DFT-PBEsol gives CsTlClBr (space group P4mm) a calculated band gap of 2.89 eV.
r²SCAN0 predicts that cubic BaTiO3 (space group Pm-3m) has a calculated smallest direct gap of 4.270 eV. Experiment gives it a band gap of 3.41 eV (thermal gap from high-temperature equilibrium conductivity (above 600 C), conductivity minimum vs PO2).
PET-OMat-S+D3(BJ) (machine-learned potential) gives a sheet of Pt3SeS5 (under an in-plane biaxial strain of +0.75%) an energy relative to the unstrained cell of 1.328 meV/atom and a mean in-plane stress, positive in tension of 0.756 N/m.
SevenNet-0 (machine-learned potential) predicts that In3P2As (space group P3m1) (-2% biaxial strain parallel to (0001)) has an energy relative to the unstrained cell of 7.465 meV/atom and a mean in-plane stress, positive in tension of -2.196 GPa.
DFT-PBE predicts that HgZnS2 (space group R3m) ((11-20) plane strained biaxially by -2.4%, remaining dimensions unchanged) has an energy relative to the unstrained cell of 12.41 meV/atom and a mean in-plane stress, positive in tension of -3.701 GPa.
PBE+D3(BJ) gives ZrGeTe (space group P4/nmm) (-1.2% uniaxial deformation along [001]) a lattice constant a of 3.859 Å, a lattice constant c of 8.391 Å, a density of 7.745 g/cm³, a mean distance to the nearest neighbour of 2.841 Å, a shortest distance from Te to its first shell of neighbours of 2.941 Å and a longest distance from Te to its first shell of neighbours of 3.384 Å. When unstrained ZrGeTe (tetragonal ZrSiS-type (PbFCl-type), P4/nmm) is measured, a = 3.867, c = 8.579 Å (single crystal, 300 K, single-crystal X-ray diffraction). When unstrained ZrGeTe (tetragonal, P4/nmm) is measured, the density is 7.51 g/cm³ (directly measured, not X-ray).
LAK gives Sb4AlGaN6 (space group Cm) a hole mass (harmonic mean over directions) of 1.778 m_e.
PET-OMat-S (machine-learned potential) gives TaTiCrC (space group P-3m1) a shear modulus (Hill average) of 56.85 GPa, a Young's modulus (Hill average) of 155.8 GPa, an elastic constant C11 of 294.6 GPa, an elastic constant C12 of 170.7 GPa, an elastic constant C13 of 132.4 GPa and an elastic constant C33 of 336.0 GPa.
PBE+D3(BJ) predicts that HfSSe (space group P3m1) (-1% biaxial strain in the (0001) plane) has a lowest optical phonon at the zone centre (negative if imaginary) of 107.9 cm⁻¹.
DFT-PBE predicts that CdS (space group P6_3mc) has a formation energy of -0.66 eV per atom. Measurements on CdS (α, wurtzite, P63mc) find a formation enthalpy of -34.5 kcal/mol (298 K).
DFT-PBEsol predicts that ZrTi3O8 (space group Pm) (under uniaxial strain of +2% in the [100] direction, other dimensions fixed) has a calculated smallest direct gap of 3.121 eV.
DFT-PBE gives Cs2SnCl6 (space group I4/mmm) (remark: doubtful) a hole mass (harmonic mean over directions) of 2.258 m_e.
DFT-PBEsol predicts that Cr2WMoN4 (space group P3m1) (-3.6% biaxial strain in the (0001) plane) (remark: doubtful) has a volume of 8.5 Å³ per atom.
DFT (LDA) predicts that tetragonal perovskite SrHfO3 (remark: doubtful: it includes the strain energy of another functional's geometry) has an energy relative to the Cmcm structure of 1.63 meV/atom.
r²SCAN0 gives LiZnN (space group P42/mmc) a calculated band gap of 2.49 eV. As measured, LiZnN (F-43m) has a band gap of 1.98 eV (photoacoustic spectroscopy).
DFT-PBEsol predicts that zhangpeishanite (BaFCl) (under an applied pressure of 4.5 GPa) has a mean electron effective mass of 0.51 electron masses.
DFT-PBEsol predicts that a sheet of BiSbS3 has a mean electron effective mass of 0.15 electron masses.
SevenNet-0 (machine-learned potential) predicts that Fe2Co3PtNi6 (space group Pm) (+2% biaxial strain parallel to (010)) has a volume of 11.4 Å³ per atom.
PBE+D3(BJ) predicts that AlCu (space group Fd-3m) (remark: doubtful: it includes the strain energy of another functional's geometry) has an energy relative to the R-3m order of 43.76 meV/atom.
DFT-PBE gives InGaSb2 (space group P3m1) (at 0.5 GPa) a lattice constant a of 4.512 Å, a lattice constant c of 7.451 Å, a density of 5.411 g/cm³, a mean distance to the nearest neighbour of 2.734 Å, a shortest distance from In to its first shell of neighbours of 2.811 Å and a longest distance from In to its first shell of neighbours of 2.861 Å.
DFT-r2SCAN predicts that In2Ga2P3Sb (space group Amm2) has a calculated band gap of 0.00 eV.
DFT (LDA) predicts that B2NAs (space group P-6m2) has a volume of 12.8 Å³ per atom.
DFT-PBE gives Pb2SnTiO6 (space group P4/mmm) a formation energy of -1.69 eV per atom.
DFT-r2SCAN predicts that GeSb2Se4 (space group I-4m2) (under an applied pressure of 1 GPa) has a volume of 25.6 Å³ per atom.
PBE+D3(BJ) predicts that As2SeTe2 (space group R3m) has a formation energy of -0.04 eV per atom.
DFT-r2SCAN gives cubic perovskite NaGeI3 a volume of 39.9 Å³ per atom.
DFT-PBEsol gives GeSnO4 (space group F-43m) a mean electron effective mass of 0.29 electron masses.
PBE+D3(BJ) gives InGaAlN3 (space group P3m1) (+2.4% uniaxial strain along [11-20]) a calculated band gap of 0.75 eV.
DFT (LDA) predicts that ZnSc2SiO6 (space group I4/m) (at 4 GPa) has a mean electron effective mass of 1.29 electron masses.
DFT-r2SCAN gives ZrSiC2 (space group P3m1) a calculated band gap of 1.02 eV.
SCAN predicts that a sheet of MoSTe has a calculated band gap of 1.20 eV.
GW (G0W0 from LDA) gives diamond (C) a calculated band gap of 5.65 eV. Measurements on it find a band gap of 5.47 eV (diamond, 300 K).